DFT results

compound, space group, case, functional, remark, calculated band gap Eg [eV], experimental value
CuCd2GaS4, "I-42m, No. 121", (100) plane strained biaxially by -3.6%, HSE06 hybrid DFT, -, 1.85, -
Ba2ZnBi2, Ibam, -, RPBE, doubtful: the gap is so narrow that the bands may be crossed or inverted, 0.13, -
Ta2Nb4AsP5, Imm2, -0.75% biaxial strain in the (001) plane, vdW-DF-cx, -, 0.00, -
YLu2ScO6, "R3, No. 146", "+1% (11-20) biaxial strain, out-of-plane dimension fixed", optB88-vdW, -, 4.12, -
zirconium diselenide (ZrSe2), "P-3m1, No. 164", -, HSE06 hybrid DFT, -, 0.63, band gap = 1.1 eV (1T)
tungsten disulphide (WS2), "P63/mmc, No. 194", uniaxially strained by +4.5% along [1-100], GW (G₀W₀@PBE), -, 1.23, unstrained WS2 (P63/mmc): band gap = 1.3 eV (approximate)
Pb7SnS4Se4, "Cmmm, No. 65", (100) plane strained biaxially by -0.5%, GGA-PBE, -, 0.00, -
ScYSi2O7, "C2, No. 5", in the unit cell of ScInSi2O7, DFT-LDA, -, 4.72, -
GdScF6, "P-3m1, No. 164", -, GGA-PBE, -, 3.85, -
Zn2GeSiN4, "Pc, No. 7", uniaxially strained by -0.5% along [001], GGA-PBE, -, 2.53, -
pyrite-type SiO2, Pa-3, -, GGA-PBEsol, -, 4.35, "SiO2 (P3221): optical gap = 8.5 eV (the onset of absorption, not the exciton's peak, at 80 K, by optical absorption, on a single crystal)"
Mn6Pt5Cu, Pmmm, -, GGA-PBE, -, 0.00, -
ordered Ge0.4Si0.6, "R3m, No. 160", -, DFT-LDA, -, 0.37, -
WMo5N6, "C2/m, No. 12", -, WC, -, 0.00, -
LuSi2TaO8, "I-4, No. 82", "+2.4% (001) biaxial strain, out-of-plane dimension fixed", HSE06@PBE, -, 5.15, -
Li2TiWO6, R3, +2.4% uniaxial strain along [0001], HSE06 hybrid DFT, -, 4.26, -
Sr2MnAlO6, "P4/mmm, No. 123", in the unit cell of Sr2MnFeO6, GGA-PBE, -, 0.00, -
Mg2CdCl6, "C2/m, No. 12", -, HSE06@PBE, -, 5.51, -
BaZnOSe, Pm, +1.5% biaxial strain in the (001) plane, HSE03, -, 1.82, -
SnPtS4, "P-3m1, No. 164", in the unit cell of SnPtSe4, HSE03, -, 0.90, -
HGaO2, "Pmn21, No. 31", in the unit cell of HAlO2, GGA-PBE, -, 4.21, "HGaO2 (Pnma): band gap = 4.9 eV (nanostructure, UV-vis absorption)"
W2SeTe3, P3m1, -, rev-vdW-DF2, -, 0.68, -
HfZrTiN3, "Imm2, No. 44", "+1.6% (001) biaxial strain, out-of-plane dimension fixed", DFT-LDA, -, 0.00, -
gallium(II) telluride (GaTe), -, "2D slab, strained +0.5% along both in-plane axes", PBE0@PBE, -, 2.75, -
Mn5Ge3, "P63/mcm, No. 193", in the unit cell of Mn5Si3, WC, -, 0.00, "unstrained Mn5Ge3 (P63/mcm): band gap = 0 eV (metallic, no gap)"
TiNbMo2, "C2/m, No. 12", -, DFT-LDA, -, 0.00, -
Bi2O2Se, I4/mmm, -, GGA-PBE, -, 0.40, -
BaSrCuO3, "Imm2, No. 44", (001) plane strained biaxially by -2.25%, GGA-PBEsol, -, 0.00, -
Ta2Nb2CN3, "I4/mmm, No. 139", (001) plane strained biaxially by +3%, DFT-LDA, -, 0.00, -
Fe2CoPt, "Pmmm, No. 47", in the unit cell of Fe2CoNi, GGA-PBE, -, 0.00, -
Mg3Pb5S7Se, R3m, -0.8% biaxial strain in the (0001) plane, GGA-PBEsol, -, 0.00, -
Te11Se, "C2, No. 5", -, GGA-PBE, -, 0.00, -